Simulation summary

crystal, space group, case, measured, method, remark, calculated band gap [eV]
hexagonal BaCl2, -, "(10-10) face, thickness t = 20.8 Å", -, HSE06@PBE, -, 5.93
beta-InSe, P63/mmc, "sheet, 2 layers", "bulk InSe (P63/mmc): band gap = 1.27 eV (300 K, optical absorption)", HSEsol, -, 1.77
tetragonal Cu2ThSi2, I4/mmm, "(100) face, thickness t = 4.1 Å", -, GGA-PBEsol, -, 0.00
HfO2, -, "(100) film, about 8 Å thick, with S for the outermost O", -, HSE06@PBE, -, 2.65
tetragonal ordered Sc0.8In0.2N, I4/m, "(100) face, thickness t = 10.8 Å", -, GGA-PBE, -, 1.16
tetragonal Li2ClF, P4/mmm, "(110) face, thickness t = 11.8 Å", -, r²SCAN, "doubtful: the cells may differ in a second way, such as a distortion that only some of them made, so their differences needn't come from the stated change", 7.15
rhombohedral GeSe, -, -, GeSe (Pnma): band gap = 1.08 eV (indirect), HSE06@PBE, -, 0.58
orthorhombic PbCl2, -, "(100) face, thickness t = 7.5 Å", "bulk PbCl2 (orthorhombic, Pnma): band gap = 4.88 eV (298 K)", GGA-PBEsol, -, 2.78